Crystal  Space group  System  Method  B0 [GPa]  experiment
tetragonal TiNbC2  P4/mmm  -  PET-OMAD-S (machine-learned potential)  256  -
defect chalcopyrite ZnGa2Se4  I-4  -  DFT (PBEsol)  43  ZnGa2Se4 (defect stannite, I-42m): bulk modulus 47 GPa (powder, 300 K, high-pressure X-ray diffraction)
BeTaSi  P63/mmc  -  DFT-LDA  200  -
rhombohedral ZnSiN2 (zinc silicon nitride)  R-3m  ε_biax = +1% in the (11-20) plane  DFT (PBEsol)  235  -
MgZn2-type ZrOs2  -  -  PET-OMAD-S (machine-learned potential)  263  -
CuAu-ordered InGaP2  P-4m2  -  DFT (PBEsol)  75  -
B2 NiAl  Pm-3m  -  RPBE  152  bulk modulus 166 GPa
rock-salt tin antimonide  Fm-3m  -  DFT (PBE)  52  -
rock-salt CaSe  Fm-3m  -  PET-OMAD-S (machine-learned potential)  48  bulk modulus 52 GPa (298 K, isothermal)
rock-salt calcium monosulfide  -  -  DFT (PBE)  57  bulk modulus 64 GPa
wurtzite ZnO  P63mc  +2.4% biaxial strain in the (0001) plane  DFT (PBEsol)  131  unstrained ZnO (hexagonal, P63mc): bulk modulus 143 GPa (polycrystal, 293 K)
tetragonal Ag2InGaTe4  I-4  -  DFT (PBEsol)  47  -